How well do first-principles methods describe CsNdP4O12 (P21/c)?

Volume. Calculations give 14.29 Å³/atom with r²SCAN. In the lab it is 14.13 Å³/atom (diffraction).